{"formula": "CsKAs2P", "sg": "Fmmm", "xc": "r2SCAN+rVV10 shifted to the HSE06 gap", "refractive index at 589 nm (along a)": 2.37, "refractive index at 589 nm (along b)": 2.08, "refractive index at 589 nm (along c)": 0.93}
{"formula": "N2O (nitrous oxide)", "sg": "Pnma", "experiment": "N2O (Pa-3): refractive index = 1.424 (film, at 670 nm, 70 K, two-angle laser interferometry)", "xc": "r2SCAN+rVV10 shifted to the HSE06 gap", "refractive index at long wavelengths": 1.62, "electronic permittivity": 2.63, "refractive index at 589 nm": 1.65, "birefringence at long wavelengths": 0.751, "birefringence at 589 nm": 0.792, "onset of direct absorption at 1 per μm [eV]": 7.69}
{"formula": "Ag6MgMo10O33", "sg": "P1", "xc": "r2SCAN+U", "mean Bader basin volume (Ag) [Å³]": 18.8, "mean Bader basin volume (Mg) [Å³]": 5.4, "mean Bader basin volume (Mo) [Å³]": 9.4, "mean Bader basin volume (O) [Å³]": 14.2}
{"formula": "TlCuTiTe3", "sg": "P2_1/m", "xc": "r2SCAN+rVV10", "energy of formation [eV/atom]": -0.55}
{"formula": "Nb4Co2N", "sg": "Fd-3m", "xc": "DFT (r2SCAN)", "mean Bader basin volume (Nb) [Å³]": 14.6, "mean Bader basin volume (Co) [Å³]": 14.6, "mean Bader basin volume (N) [Å³]": 10.0}
{"formula": "Ti5Ga2Ge", "sg": "I4/mcm", "xc": "DFT (r2SCAN)", "states at the Fermi level [per eV per atom]": 0.61}
{"formula": "TaVRuGa", "sg": "F-43m", "xc": "DFT (r2SCAN)", "wavelength (dip in reflectance) [nm]": 410, "reflectance (dip in reflectance) [%]": 53}
{"formula": "EuRhIn2", "sg": "Cmcm", "xc": "DFT (r2SCAN)", "volume [Å³/atom]": 22.9}
{"formula": "BaYbZn2Sn2", "sg": "P-3m1", "xc": "DFT (r2SCAN)", "field gradient Vzz (Ba) [×10²¹ V/m²]": -2.93, "field gradient's asymmetry (Ba)": 0.00, "quadrupole coupling size (Ba) [MHz]": 16.7, "highest NQR line (Ba) [MHz]": 8.37, "field gradient Vzz (Zn) [×10²¹ V/m²]": 6.53, "field gradient's asymmetry (Zn)": 0.00}
{"formula": "KNaNbF6", "sg": "C2/c", "xc": "DFT (r2SCAN)", "electron density of states mass [m_e]": 26, "effective density of conduction states at 300 K [per cm³]": 3.4e+21, "distance to the next conduction band of its spin [eV]": 0.00, "distance to the conduction bottom of the other spin [eV]": 0.44, "hole mass [m_e]": 47, "hole density of states mass [m_e]": 12}
{"formula": "C12H14Cu3I3N4S", "sg": "P-1", "xc": "r2SCAN+rVV10", "field gradient Vzz (S) [×10²¹ V/m²]": -23.7, "field gradient's asymmetry (S)": 0.62, "quadrupole coupling size (S) [MHz]": 39.8, "highest NQR line (S) [MHz]": 21.1}
{"formula": "Zn2SiAs3", "sg": "Imm2", "xc": "DFT (r2SCAN)", "nearest neighbours (Si–As) [Å]": 2.35, "nearest neighbours (Zn–As) [Å]": 2.44}
{"formula": "NpPuO6Br2", "sg": "C2/m", "xc": "DFT (r2SCAN)", "site moments (Np) [μB]": 0.18, "site moments (Pu) [μB]": 1.59}
{"formula": "SrAu2Sb2", "sg": "P4/nmm", "case": "Mössbauer hyperfine parameters of 121Sb", "xc": "r2SCAN+rVV10", "mean isomer shift against InSb [mm/s]": -0.75}
{"formula": "Ca3Ga2Ge4", "sg": "C2/m", "xc": "DFT (r2SCAN)", "colour CIELAB (L*)": 77, "colour CIELAB (a*)": 0.00, "colour CIELAB (b*)": -2, "colour CIELAB (C*)": 2}
{"formula": "Sc4NiRu2Zn", "sg": "R-3m", "xc": "DFT (r2SCAN)", "states at the Fermi level per eV per atom of its element (Sc 3d)": 0.50, "states at the Fermi level per eV per atom of its element (Ni 3d)": 0.29, "states at the Fermi level per eV per atom of its element (Ru 4d)": 0.35, "states at the Fermi level per eV per atom of its element (Zn 3d)": 0.021}
{"formula": "LaMgPd5P2", "sg": "P4/mmm", "xc": "DFT (r2SCAN)", "permittivity at 633 nm (ε1)": -8.5, "permittivity at 633 nm (ε2)": 19}
{"formula": "Ca5Au2Zn", "sg": "I4/mcm", "xc": "DFT (r2SCAN)", "absorption of a small sphere in water (400 to 700 nm) [μm²/μm³]": 58, "absorption of a small sphere in water (700 to 1350 nm) [μm²/μm³]": 4.9}
{"formula": "Cs2Se4S", "sg": "P-1", "xc": "r2SCAN+rVV10", "field gradient Vzz (S) [×10²¹ V/m²]": -22.9, "field gradient's asymmetry (S)": 0.64, "quadrupole coupling size (S) [MHz]": 38.4, "highest NQR line (S) [MHz]": 20.5}
{"formula": "La3BiO2", "sg": "I4/mmm", "xc": "DFT (r2SCAN)", "resistivity times mean free path along worst axis [×10⁻¹⁶ Ω m²]": 34.4}
{"formula": "ZrSe2Cl12", "sg": "Fdd2", "xc": "r2SCAN+rVV10 shifted to the HSE06 gap", "refractive index at long wavelengths": 2.09, "electronic permittivity": 4.36, "refractive index at 589 nm": 2.19, "birefringence at long wavelengths": 0.035, "birefringence at 589 nm": 0.039, "Abbe number": 15}
{"formula": "SrBePF", "sg": "P4/nmm", "xc": "DFT (r2SCAN)", "electrons per atom (filled shells, P 3p)": 4.1, "band centre from the valence band top (filled shells, P 3p) [eV]": -2.38, "electrons per atom (filled shells, F 2p)": 5.8, "band centre from the valence band top (filled shells, F 2p) [eV]": -5.64}
{"formula": "Sb2PoSe2", "sg": "R3m", "case": "121Sb Mössbauer spectrum", "xc": "r2SCAN+rVV10", "mean isomer shift against InSb [mm/s]": -6.64}
{"formula": "TiMoSi4", "sg": "C2/m", "xc": "DFT (r2SCAN)", "mean Bader charge (Ti) [e]": 1.27, "mean Bader charge (Mo) [e]": 0.16, "mean Bader charge (Si) [e]": -0.36}